{"compound": "WCl2F", "space_group": "Cmcm", "method": "r2SCAN+U+rVV10", "volume [Å³/atom]": 23}
{"compound": "tetragonal Cu2FeSiSe4", "space_group": "I-42m, No. 121", "method": "r²SCAN", "volume [Å³/atom]": 21}
{"compound": "orthorhombic ordered Ta3Ga0.5Al1.5", "space_group": "Amm2, No. 38", "method": "r²SCAN", "volume [Å³/atom]": 17}
{"compound": "W2OsN", "space_group": "P63/mmc", "method": "r²SCAN", "volume [Å³/atom]": 13}
{"compound": "orthorhombic vanadium(II) sulfide", "space_group": "Pmmn, No. 59", "method": "r²SCAN", "volume [Å³/atom]": 16, "experimental value": "VS (P63/mmc): volume 14.21 Å³/atom (diffraction)"}
{"compound": "trigonal Sr8LaHf3V6O27", "space_group": "P-31m, No. 162", "method": "r²SCAN", "volume [Å³/atom]": 12}
{"compound": "tetragonal Ta9Fe21Al10", "space_group": "P4/m, No. 83", "method": "r²SCAN", "volume [Å³/atom]": 12}
{"compound": "trigonal CaSc4B4ON2", "space_group": "P-3m1, No. 164", "method": "GGA-PBEsol", "volume [Å³/atom]": 11}
{"compound": "trigonal Pt2In2As", "space_group": "P3m1, No. 156", "method": "r²SCAN", "volume [Å³/atom]": 20}
{"compound": "LaYZnGaGeAsO2", "space_group": "R3m", "method": "r2SCAN+rVV10", "volume [Å³/atom]": 18}
{"compound": "BiGaO2", "space_group": "R-3m", "method": "r²SCAN", "volume [Å³/atom]": 14}
{"compound": "rhombohedral Ti4Ag9C3", "space_group": "R-3m, No. 166", "method": "r²SCAN", "volume [Å³/atom]": 15}
{"compound": "monoclinic K4Pr2TeSe2S4", "space_group": "P2, No. 3", "method": "r²SCAN", "volume [Å³/atom]": 30}
{"compound": "Mn2ZnAl6Sb6Te3", "space_group": "R3", "method": "r2SCAN+rVV10", "volume [Å³/atom]": 29}
{"compound": "β-zirconium(IV) molybdate", "method": "vdW-DF3-opt2", "volume [Å³/atom]": 13, "experimental value": "volume 13.00 Å³/atom (diffraction)"}
{"compound": "rhombohedral MgZn3Ti4O12", "space_group": "R3, No. 146", "method": "r²SCAN", "volume [Å³/atom]": 10}